PET-OMat-S (machine-learned potential) run on PrVO2S (space group No. 123) finished: bulk modulus = 127 GPa
DFT-LDA run on γ-MoC, +0.5% uniaxial strain along [0001] finished: density of states within about 0.2 eV of the Fermi level = 0.209 states/eV per atom, mean Fermi velocity = 5.691 10⁵ m/s, energy relative to the unstrained cell = 0.552 meV/atom, uniaxial stress, positive in tension = 4.235 GPa
GFN1-xTB (tight binding) run on Si3C (space group No. 156) finished: volume = 16.3 Å³ per atom
PBE+D3(BJ) run on 2H-TaS2 (remark: without LO-TO splitting) finished: top optical phonon = 397 cm⁻¹ [measured: highest zone-centre phonon 400 cm⁻¹ (2H, Raman spectroscopy)]
DFT-LDA run on WCrP2Cl2 (space group No. 187) (remark: doubtful: it includes the strain energy of another functional's geometry) finished: energy of formation = -0.14 eV per atom
GGA-PBE run on Al2Cu (space group No. 164), -1.2% biaxial strain in the (0001) plane (remark: doubtful) finished: energy relative to the unstrained cell = 2.685 meV/atom
DFT-LDA run on GaB2P3 (space group No. 119) finished: volume = 13.9 Å³ per atom
GGA-PBEsol run on hcp Mg, -2.4% biaxial strain in the (11-20) plane (remark: without LO-TO splitting) finished: top optical phonon = 275 cm⁻¹ [measured: unstrained Mg (hcp, P63/mmc): highest zone-centre phonon 7.23 THz (290 K, Γ3+ mode, from force-constant fit to measured phonon data)]
GW (G0W0@PBE) run on NbNO (space group No. 109) finished: calculated band gap = 1.78 eV [measured: NbNO (P21/c): band gap 2.1 eV (film)]
r²SCAN run on Sr3Hf2SnO9 (space group No. 164) (remark: doubtful: it includes the strain energy of another functional's geometry) finished: energy of formation = -3.33 eV per atom
PET-OMAD-S (machine-learned potential) run on MgZnO2 (space group No. 156), -1.6% uniaxial strain along [11-20] finished: energy relative to the unstrained cell = 1.150 meV/atom, uniaxial stress, positive in tension = -1.944 GPa
WC run on simple cubic Bi (space group Pm-3m), at 0.5 GPa finished: elastic constant C44 = 5.91 GPa